Within r2SCAN+SOC, Zn3Sc6CdMg2 [Cmmm, #65] is found to have a density of states N(E) averaged over approximately EF ± 0.4 eV of 0.808 states/eV per atom.

Ta2PdAu3 [P4mm] was studied in HSE06, where its calculated band-gap energy equals 0.00 eV.

Co2GaGe [Fm-3m] (+4.5% biaxial strain in the (001) plane) was studied in LDA, where its volume equals 11.7 A^3/atom.

Within r2SCAN, Ta2HfN [P4/nmm, #129] (remark: without LO-TO splitting) is found to have a maximum zone-center phonon frequency (no LO-TO splitting) of 555 cm⁻¹.

Within r2SCAN, Cu2RbCs3P2 [Pm, #6] is found to have a directionally averaged hole effective mass (harmonic mean) of 1.028 mₑ.

Rb3TeH [Pm-3m, #221] was studied in PET-OMat-S+D3(BJ) (machine-learned potential), where its formation energy per atom equals -0.72 eV atom⁻¹.

In the lab, CsNbO3 (P21/c) shows a volume of 18.67 Å³/atom (diffraction). cesium metaniobate [P4mm, #99] was studied in PBEsol, where its volume equals 17.6 A^3/atom.

Within HSE06, Ir2NiCo9 [P-62m, #189] (remark: doubtful: the run may have ended in a false, metastable or unconverged electronic or spin state) is found to have a volume of 12.3 A^3/atom.

PtNiNb [C2/c, #15] (biaxially strained by +4.5% in the (001) plane) was studied in PBEsol, where its volume equals 15.0 A^3/atom.

Within r2SCAN, AuCaSrP [F-43m, #216] is found to have a ρ of 5.984 g/cm3, an average distance from each atom to its closest neighbor of 3.176 Å, a unit-cell edge length a of 7.336 Å and an average distance from the P site to its 8 nearest neighbors of 3.176 Å.

When BiKSe2 (R-3m) at ambient pressure is measured, the volume is 30.22 Å³/atom (298 K, diffraction). Within MACE-MPA-0+D3(BJ) (machine-learned potential), BiKSe2 [R3m, #160] (at 4.5 GPa) is found to have a volume of 27.4 A^3/atom.

Within TASK, ScSr2SbO6 [I4/m, #87] (remark: doubtful) is found to have a directionally averaged hole effective mass (harmonic mean) of 1.800 mₑ.

Rh2WMg [P4/mmm, #123] was studied in PBEsol, where its formation energy per atom equals -0.32 eV atom⁻¹.

TlSbF4 [C2, #5] (biaxially strained by +1% in the (001) plane) was studied in PBEsol (remark: doubtful: it relaxed to a cell whose proportions differ from the given one's by over 8%), where its E_strained − E_unstrained equals 0.245 meV/atom and its average in-plane normal stress (+ tensile, − compressive) equals 0.194 GPa.

Within PET-OMat-S (machine-learned potential), Al4PAs2Sb [I-42m] (+1% uniaxial strain along [100]) is found to have a volume of 24.4 A^3/atom.

Within mBEEF, Pt2TaS3Te2Se [Cm, #8] (remark: doubtful: it includes the strain energy of another functional's geometry) is found to have a mixing enthalpy with respect to Cm TaPt2S3Se3 and Cm TaPt2S3Te3 of -14.06 meV/atom.

Within r2SCAN, B4N2AsP [Pm, #6] is found to have a unit-cell edge length a of 4.818 Å, a unit cell dimension b of 2.932 Å, a cell parameter along the c axis of 5.146 Å, a ρ of 4.046 g/cm3, an average distance from each atom to its closest neighbor of 1.694 Å and an angle between the a and c axes of the conventional cell of 90.02 deg.

Experimentally, BaN6 (P21/m) has a formation enthalpy of -22.2 kJ/mol (298 K). barium diazide [Fddd, #70] was studied in PET-MAD-S 1.6 (machine-learned potential), where its formation energy per atom equals -0.30 eV atom⁻¹.

Within PBEsol, PdPtNiHf [Pmmm, #47] is found to have a bulk modulus B of 220 GPa.

Within SevenNet-0 (machine-learned potential), Fe7Mn [Im-3m] is found to have a volume of 11.2 A^3/atom.

Te2AsPSe [C2/m, #12] was studied in r2SCAN+D3(BJ), where its mean bond length at the As site for 6-fold coordination equals 2.779 Å and its mean bond length at the P site for 6-fold coordination equals 2.738 Å.

Zn2Cd2MgTe5 [R3m, #160] was studied in PET-MAD-S 1.6 (machine-learned potential), where its Voigt–Reuss–Hill shear modulus equals 15.68 GPa, its VRH Young's modulus equals 41.65 GPa, its elastic modulus C11 equals 62.61 GPa, its elastic modulus C12 equals 30.22 GPa, its elastic modulus C13 equals 25.33 GPa and its elastic modulus C33 equals 76.30 GPa.

Within DD-r2SCANH, AlGa3P2As2 [R3m, #160] (biaxially strained by +3% in the (11-20) plane) is found to have a calculated min. direct gap of 1.571 eV.

Within WC, ScTe [P-6m2] (remark: doubtful: it includes the strain energy of another functional's geometry) is found to have a formation energy per atom of -1.16 eV atom⁻¹.

CuAgTa2 [P4mm, #99] was studied in PBEsol, where its product of resistivity and electron mean free path in the ab plane equals 6.978 10⁻¹⁶ Ω m² and its ρ × λ parallel to the c axis equals 15.84 10⁻¹⁶ Ω m².

Within HSE06, ZrSrP2O8 [C2/m, #12] (remark: doubtful) is found to have a directionally averaged hole effective mass (harmonic mean) of 4.848 mₑ.

Pd2Mn [Immm, #71] was studied in OFR2 (remark: not the ground state), where its formation energy per atom equals -0.21 eV atom⁻¹.

Within PBEsol, Cd3ZnBa [I4mm, #107] is found to have a density of states N(E) averaged over approximately EF ± 0.2 eV of 0.681 states/eV per atom, a Voigt–Reuss–Hill shear modulus of 14.34 GPa, a VRH Young's modulus of 38.84 GPa, an elastic modulus C11 of 55.15 GPa, an elastic modulus C12 of 35.11 GPa and an elastic modulus C13 of 40.34 GPa.

When Y2O3 (Ia-3) at ambient pressure is measured, the band gap is 5.5 eV. Within HSE12+SOC, A-type yttrium sesquioxide [P-3m1, #164] (at 8 GPa) is found to have a calculated band-gap energy of 6.33 eV.

RbLiCdSe2 [I-4m2] (on the lattice of RbLiCdS2) was studied in rSCAN, where its calculated min. direct gap equals 2.182 eV.

magnesium orthostannate [Cmc2_1, #36] (at 5 GPa) was studied in HSE06, where its calculated band-gap energy equals 4.61 eV.

Within PBEsol0, Ti2ZrGeO8 [I-4, #82] (lattice fixed to that of Hf2ZrGeO8) (remark: without LO-TO splitting) is found to have a maximum zone-center phonon frequency (no LO-TO splitting) of 740 cm⁻¹.